Within PBEsol, cubic MgTe [F-43m] ([111] axis strained uniaxially by -3%) is found to have an atomic volume of 33 Å³/atom. Measurements on unstrained MgTe (P63mc) find a volume of 33.00 Å³/atom (diffraction). hexagonal GaInFe$_6$B [P-6] (without spin polarization) was studied in r2SCAN+rVV10, where its atomic volume equals 11 Å³/atom. Within r2SCAN, Cs2AgBr7 [I4/mmm] (on the lattice of Rb2AgBr7) is found to have a calculated minimum vertical band gap of 0.643 eV. tetragonal LiGdMg$_2$ [I4/mmm] was studied in PET-OMat-S (machine-learned potential) (remark: doubtful), where its atomic volume equals 25 Å³/atom.